{"formula": "sodium yttrium oxide", "sg": "P63/mmc", "xc": "PBEsol", "volume [Å³ per atom]": 13.9, "lab value": "NaYO2 (C2/c): volume = 13.62 Å³/atom (diffraction)"}
{"formula": "ScAgO2", "sg": "P63/mmc", "case": "+1% biaxial strain in the (0001) plane, other dimensions held", "xc": "r2SCAN", "mean electron mass [electron masses]": 0.60}
{"formula": "Cu3SnTe4", "sg": "I-42m", "xc": "PET-OMAD-S (machine-learned potential)", "remark": "without LO-TO splitting", "top optical phonon [cm⁻¹]": 190}
{"formula": "HfSnSi2CGe3", "sg": "Cm", "xc": "BEEF-vdW", "energy of formation [eV per atom]": 0.25}
{"formula": "boron nitride", "sg": "P-6m2", "case": "uniaxial [0001] strain of +0.5%", "xc": "rVV10", "calculated smallest direct gap [eV]": 4.436, "lab value": "BN (hexagonal (layered), P63/mmc): smallest direct gap = 6.42 eV (film, 300 K, photocurrent excitation spectroscopy)"}
{"formula": "Mg7In", "sg": "P-6m2", "xc": "PET-MAD-S 1.6 (machine-learned potential)", "remark": "without LO-TO splitting", "top optical phonon [cm⁻¹]": 259}
{"formula": "Ba3SrGa4Si4", "sg": "P-6m2", "case": "-1.5% uniaxial strain along [0001]", "xc": "PET-MAD-S 1.6 (machine-learned potential)", "lowest optical phonon at the zone centre (negative if imaginary) [cm⁻¹]": -29.00}
{"formula": "Be2Si2PSb3", "sg": "C2", "xc": "MACE-MPA-0 (machine-learned potential)", "remark": "without LO-TO splitting", "top optical phonon [cm⁻¹]": 519}
{"formula": "RhPdCuAl", "sg": "F-43m", "case": "at a pressure of 3 GPa", "xc": "PET-MAD-S 1.6 (machine-learned potential)", "volume [Å³ per atom]": 13.0}
{"formula": "zinc-blende cupric oxide", "case": "uniaxial [110] strain of -1.2%", "xc": "HISS", "remark": "doubtful: the cells may differ in a second way, such as a distortion that only some of them made, so their differences needn't come from the stated change", "density of states within about 0.2 eV of the Fermi level [states/eV per atom]": 0.450, "mean Fermi velocity [10⁵ m/s]": 4.493, "energy relative to the unstrained cell [meV/atom]": -18.28, "uniaxial stress, positive in tension [GPa]": 13.92}
{"formula": "Al4NP2As", "sg": "Pmm2", "xc": "PBEsol", "volume [Å³ per atom]": 17.8}
{"formula": "CdGaSbSe", "sg": "R3m", "xc": "HISS", "calculated band gap [eV]": 1.31}